Benchmark for C5H10N2O7P2 (P-1)

Volume
- calculated, HSE06+D3: 8.906 Å³/atom
- calculated, r2SCAN+D3(BJ): 8.864 Å³/atom
- calculated, rVV10: 9.064 Å³/atom
- calculated, r2SCAN+D4: 8.904 Å³/atom
- calculated, PET-MAD-S 1.6+D3(BJ) (machine-learned potential): 8.903 Å³/atom
- calculated, r2SCAN+rVV10: 8.89 Å³/atom
- expt.: 9.14 Å³/atom (298 K, diffraction)